DFT results

When Mg$_{3}$MoN$_{4}$ in Pmn2$_{1}$, orthorhombic (under biaxial strain of +1.5% in the (010) plane, other dimensions fixed) is calculated with DSH, the calculated band gap is 4.98 eV.
When C$_{8}$H$_{12}$O$_{4}$ in P$\bar{1}$, triclinic (external pressure of 6 GPa) is calculated with DD-r²SCANH, the calculated band gap is 6.71 eV.
We ran HSE on baddeleyite (zirconia) (under +4.5% shear between [100] and [010]) and found that its calculated band gap is 5.30 eV. As measured, unstrained ZrO2 (P21/c) has a band gap of 5.5 eV.
We ran TM on CdGa$_{4}$O$_{7}$ in C2/c, monoclinic and found that its calculated band gap is 2.05 eV.
We ran sX-LDA on As$_{4}$SO$_{7}$ in P$\bar{1}$, triclinic (external pressure of 6 GPa) and found that its calculated band gap is 2.94 eV.
We ran HSE on hexagonal diamond silicon in P6$_{3}$/mmc, hexagonal (under +0.75% shear between [0001] and [1$\bar{1}$00]) and found that its calculated band gap is 0.95 eV. Experimentally, unstrained Si (4-layer polytype, P63/mmc) has a band gap of 1.2 eV (optical transmission).
We ran HSE on In2Ga2AlSb5 in C2221 and found that its calculated band gap is 0.75 eV.
When cyanogen (C$_{2}$N$_{2}$) in Pbca, orthorhombic (+1% isotropic strain within the (001) plane) is calculated with HSE06+D3, the calculated band gap is 6.26 eV.
When ordered CdS0.25Se0.25Te0.5 in I-42m, #121 is calculated with rVV10, the calculated band gap is 0.18 eV.
When Sr$_{3}$Ca$_{5}$Ni$_{2}$S$_{12}$ in R32, rhombohedral is calculated with HSE, the calculated band gap is 1.06 eV.
When Lu2AsSb in R-3m (cell parameters taken from Y2AsSb) is calculated with GAM, the calculated band gap is 0.00 eV.
When MoS3 in Pnma (+2.4% biaxial strain in the (001) plane) is calculated with non-SCC DFTB+LJ (tight binding), the calculated band gap is 4.04 eV.
When Cr3Si-type triniobium aluminide (uniaxial [001] strain of -1.5%) is calculated with HISS, the calculated band gap is 0.00 eV. When unstrained Nb3Al (Pm-3n) is measured, the band gap is 0 eV (a metal, no gap).
We ran r²SCAN+SOC on Ga$_{4}$BP$_{5}$ in R3m, rhombohedral and found that its calculated band gap is 0.92 eV.
We ran GGA-PBEsol on SrCa3Ru2Ga2 in Cm (+1.12% shear strain between [010] and [100]) and found that its calculated band gap is 0.00 eV.
When PbNiPt$_{2}$O$_{6}$ in Cmmm, orthorhombic is calculated with PBEsol+SOC, the calculated band gap is 0.00 eV.
We ran HSE on strontium pyrotantalate (Sr$_{2}$Ta$_{2}$O$_{7}$) in Cmc2$_{1}$, orthorhombic (uniaxial [010] strain of -1.5%) and found that its calculated band gap is 4.49 eV. In experiments on unstrained Sr2Ta2O7 (Cmcm), the band gap is 4.6 eV (powder).
When Pb$_{4}$MgS$_{3}$Se$_{2}$ in I4mm, tetragonal is calculated with AM05, the calculated band gap is 0.82 eV.
We ran HSE on TaGeW2Si2 in Amm2 (at 20 GPa) and found that its calculated band gap is 0.00 eV.
We ran HSE on CoCuInSb in P2/m, monoclinic and found that its calculated band gap is 0.00 eV.
We ran HSE on Sr$_{3}$Ga$_{2}$As$_{4}$ in C2/c, monoclinic (under biaxial strain of +1.6% in the (100) plane, other dimensions fixed) and found that its calculated band gap is 1.34 eV.
When TiCr$_{2}$S$_{6}$ in C2/m, monoclinic is calculated with TASK, the calculated band gap is 0.00 eV.
When In$_{5}$GaSb$_{5}$As in P3m1, trigonal (-0.75% isotropic strain within the (0001) plane) is calculated with HSE, the calculated band gap is 0.00 eV.
We ran HSE on BaSrAg$_{2}$Au$_{2}$Sn$_{2}$Se$_{8}$ in P2, monoclinic and found that its calculated band gap is 1.23 eV.